First-principles data

Task: estimate the r2SCAN+U result for ZnCoTi(PO4)3 (space group R3c).
Answer: E(VB) − E(VB−1) in the spin channel of the valence-band maximum 0.02 eV

Q: What does r²SCAN give for Ca2PdCu3Ga4 (space group P-4m2, tetragonal)?
A: The ρλ figure of merit along the worst transport axis is 24.8 ×10⁻¹⁶ Ω m².

Task: estimate the r²SCAN result for Sm5Ge3C (space group P63/mcm, hexagonal) (remark: 4f levels left out).
Answer: theoretical bandgap 0.00 eV

Q: What does r²SCAN give for LiAg2VO4 (space group I-4, tetragonal)?
A: The mean Bader atomic volume of lithium is 3.0 Å^3, the mean Bader atomic volume of silver is 19.1 Å^3, the mean Bader atomic volume of vanadium is 7.3 Å^3 and the mean Bader atomic volume of oxygen is 14.2 Å^3.

Task: estimate the r2SCAN+rVV10 result for CsEu2Cl5 (space group I4/mcm, tetragonal).
Answer: m_n* parallel to the (001) plane 0.70 m_e and electron effective mass m_e* along the c direction 9.1 m_e

Q: What does r2SCAN+U give for CsNpBr6 (space group P-31c)?
A: The V/N is 42.0 Å^3/atom.

Q: What does r²SCAN give for ordered Sc3AsSe1.5S0.5 (space group C2/m, monoclinic)?
A: The mean imaginary part of the interband dielectric function from 800 to 2500 nm is 11.

Task: estimate the r2SCAN+rVV10 result for Sr5GeBi2 (space group Pnma, orthorhombic).
Answer: V_zz(Ge) 7.54 ×10²¹ V/m², EFG asymmetry (Ge) 0.75, magnitude of the Ge quadrupole coupling constant 35.7 MHz, maximum germanium nuclear quadrupole resonance (NQR) frequency 5.68 MHz, V_zz(Bi) 11.0 ×10²¹ V/m² and EFG asymmetry (Bi) 0.92

Q: What does r²SCAN give for Sc3HfSi8 (space group Pmm2, orthorhombic)?
A: The mean Bader charge on scandium atoms is 1.47 e, the mean Bader charge on hafnium atoms is 1.48 e and the mean Bader charge on silicon atoms is -0.74 e.

Task: estimate the r2SCAN+U result for Ca2CrReO6 (space group P21/c).
Answer: mean Bader charge on calcium atoms 1.60 e, mean Bader charge on chromium atoms 1.89 e, mean Bader charge on rhenium atoms 2.53 e and mean Bader charge on oxygen atoms -1.27 e

Task: estimate the r2SCAN+U result for KCrF3 (space group P4/mmm, tetragonal).
Answer: V/N 14.5 Å^3/atom
Experiment gives KCrF3 (I4/mcm) a volume of 14.69 Å³/atom (diffraction).

Q: What does r²SCAN give for VIr2Pt (space group Ama2, orthorhombic)?
A: The bulk modulus B_0 is 324 GPa.